Calculated properties

Task: estimate the DFT (PBEsol) result for CaAg$_{2}$Sn [P4/mmm] (remark: doubtful).
Answer: ⟨v$_{F}$⟩ 8.483 10⁵ m/s

Q: What does AM05 give for Sc$_{2}$RuNi [P4/mmm] (under an applied pressure of 10 GPa) (remark: doubtful)?
A: The ⟨v$_{F}$⟩ is 3.958 10⁵ m/s.

Task: estimate the LAK result for Ir$_{2}$InSn [P4/mmm] (remark: doubtful).
Answer: ⟨v$_{F}$⟩ 9.705 10⁵ m/s

Q: What does DFT (PBEsol) give for SnAuAgIn [I$\bar{4}$m2] (remark: doubtful)?
A: The ⟨v$_{F}$⟩ is 9.683 10⁵ m/s.

Q: What does MS0 give for Ag$_{3}$Cu [P4/mmm] (remark: doubtful)?
A: The ⟨v$_{F}$⟩ is 10.35 10⁵ m/s.

Q: What does DFT (PBEsol) give for BaSrAgZn [R3m] (remark: doubtful)?
A: The ⟨v$_{F}$⟩ is 3.906 10⁵ m/s.

Q: What does HSEsol+SOC give for LaRu [Pm$\bar{3}$m] (remark: doubtful)?
A: The ⟨v$_{F}$⟩ is 8.332 10⁵ m/s.

Q: What does DFT (PBEsol) give for LaAl$_{2}$Sb [P4/mmm] (remark: doubtful)?
A: The ⟨v$_{F}$⟩ is 5.955 10⁵ m/s.

Q: What does optB88-vdW give for YGa [Cmcm] (remark: doubtful)?
A: The ⟨v$_{F}$⟩ is 2.656 10⁵ m/s.

Q: What does optB88-vdW give for Pt$_{3}$Au [Cmmm] (remark: doubtful)?
A: The ⟨v$_{F}$⟩ is 3.551 10⁵ m/s.

Task: estimate the DFT (PBEsol) result for hcp Au (remark: doubtful).
Answer: ⟨v$_{F}$⟩ 12.93 10⁵ m/s

Q: What does r2SCAN+SOC give for Li3Zn [P4/mmm] (remark: doubtful)?
A: The ⟨v$_{F}$⟩ is 6.591 10⁵ m/s.

Task: estimate the OFR2 result for Ni$_{2}$AuIn [P4/mmm] (remark: doubtful).
Answer: ⟨v$_{F}$⟩ 3.559 10⁵ m/s

Q: What does HSE06 hybrid DFT give for MgTa$_{2}$Zr [P4mm] (remark: doubtful)?
A: The ⟨v$_{F}$⟩ is 2.724 10⁵ m/s.

Q: What does MS-B86bl give for MgSc$_{2}$In [Pmmm] (remark: doubtful)?
A: The ⟨v$_{F}$⟩ is 2.468 10⁵ m/s.

Q: What does r2SCAN meta-GGA give for WPd$_{2}$In [P4/mmm] (remark: doubtful)?
A: The ⟨v$_{F}$⟩ is 4.752 10⁵ m/s.

Q: What does optB88-vdW give for Ca$_{2}$AgCd [P4/mmm] (remark: doubtful)?
A: The ⟨v$_{F}$⟩ is 4.958 10⁵ m/s.

Q: What does DFT-LDA give for kotulskite (PdTe) ([1$\bar{1}$00] axis strained uniaxially by +2.4%) (remark: doubtful)?
A: The ⟨v$_{F}$⟩ is 5.881 10⁵ m/s.

Q: What does r2SCAN meta-GGA give for Ba$_{2}$ZnCu [P4/mmm] (cell parameters taken from Ba$_{2}$AuCu) (remark: doubtful)?
A: The ⟨v$_{F}$⟩ is 3.703 10⁵ m/s.

Q: What does AM05 give for ScZrRuCu [F$\bar{4}$3m] (remark: doubtful)?
A: The ⟨v$_{F}$⟩ is 4.102 10⁵ m/s.

Task: estimate the DFT-LDA result for CsCl-type FeSi.
Answer: ⟨v$_{F}$⟩ 1.673 10⁵ m/s, Hill-averaged shear modulus G$_{H}$ 130.6 GPa, aggregate Young's modulus Y (VRH) 338.1 GPa, elastic modulus C$_{11}$ 485.2 GPa, elastic modulus C$_{12}$ 168.2 GPa and elastic modulus C$_{44}$ 114.8 GPa
Experimentally, FeSi (P213) has a shear modulus of 116.5 GPa (ultrasonic interferometry with synchrotron X-rays) and a Young's modulus of 312 GPa (polycrystal, 273 K, flexural resonance).

Q: What does r2SCAN-L give for ZnNbPt$_{2}$ [P4/mmm] (remark: doubtful)?
A: The ⟨v$_{F}$⟩ is 5.865 10⁵ m/s.

Q: What does HSE06 hybrid DFT give for Ca2CuB [No. 160] (remark: doubtful)?
A: The ⟨v$_{F}$⟩ is 4.154 10⁵ m/s.

Q: What does HSE12s give for AuPbAs [P3m1] (remark: doubtful)?
A: The ⟨v$_{F}$⟩ is 10.59 10⁵ m/s.